DFT results

InGe2 (#12) was studied in PBEsol, where its volume equals 21 Å³ per atom.

Within GAM, La2Ge2Se (#166) is found to have a volume of 27 Å³ per atom.

LaNiZnAl (#160) was studied in PBEsol, where its volume equals 19 Å³ per atom.

Within HSE06, Mg2Sc2Au2AgZn (P-4m2) is found to have a volume of 18 Å³ per atom.

Co2FeGa (#123) was studied in PBEsol, where its volume equals 11 Å³ per atom. Experimentally, Co2FeGa (Fm-3m) has a volume of 11.80 Å³/atom (diffraction).

Within PET-OMAD-S (machine-learned potential), HfV2Ga4 (#139) is found to have a volume of 15 Å³ per atom.

Within r²SCAN+SOC, Rh2Cu3 (#166) is found to have a volume of 13 Å³ per atom.

Ag2ZnGa2 (#164) was studied in MACE-MPA-0 (machine-learned potential), where its volume equals 19 Å³ per atom.

GaAl2N3 (#119) (at 1.5 GPa) was studied in r2SCAN, where its volume equals 11 Å³ per atom.

Rb6Au4BrCl (I4/mmm) was studied in PBEsol, where its volume equals 32 Å³ per atom.

TiRuCoGa (#216) (at 8 GPa) was studied in r2SCAN, where its volume equals 13 Å³ per atom.

Within rMS-RPBEl, SrH2PbO2Br2 (#8) is found to have a volume of 21 Å³ per atom.

AlB2-type VB2 (#191) was studied in SevenNet-l3i5 (machine-learned potential), where its volume equals 8 Å³ per atom. In experiments on it, the volume is 7.82 Å³/atom (diffraction).

CsAgTe (#194) was studied in PBEsol, where its volume equals 36 Å³ per atom.

Si5C (Imm2) (at 3 GPa) was studied in PBEsol, where its volume equals 16 Å³ per atom.

Within PET-OMat-S+D3(BJ) (machine-learned potential), Ca3Zn5S5Se3 (P3m1) is found to have a volume of 24 Å³ per atom.

Within HSE06, Au2CoSnS4 (I-42m) is found to have a volume of 21 Å³ per atom.

Within r2SCAN, ordered In0.5Al0.5P0.5As0.5 (#25) (-3.6% biaxial strain in the (010) plane) is found to have a volume of 23 Å³ per atom.

Within PET-OMat-S (machine-learned potential), ordered Ba0.5Sr0.5I0.5Cl1.5 (#160) is found to have a volume of 37 Å³ per atom.

Within rVV10, ordered TiW0.5Mo0.5SSe3 (#25) is found to have a volume of 21 Å³ per atom.

Within HSE06, Ba2GeTe5 (Cm) is found to have a volume of 39 Å³ per atom.

Ti3Au (#123) (+2% biaxial strain in the (001) plane) was studied in HSE12s, where its volume equals 17 Å³ per atom. Experiment gives unstrained Ti3Au (Pm-3m) a volume of 17.83 Å³/atom (diffraction).

NaKTe (#189) was studied in r2SCAN, where its volume equals 37 Å³ per atom. In experiments on NaKTe (Pnma), the volume is 33.78 Å³/atom (diffraction).

BaVN3 (Cmcm) was studied in BEEF-vdW, where its volume equals 16 Å³ per atom.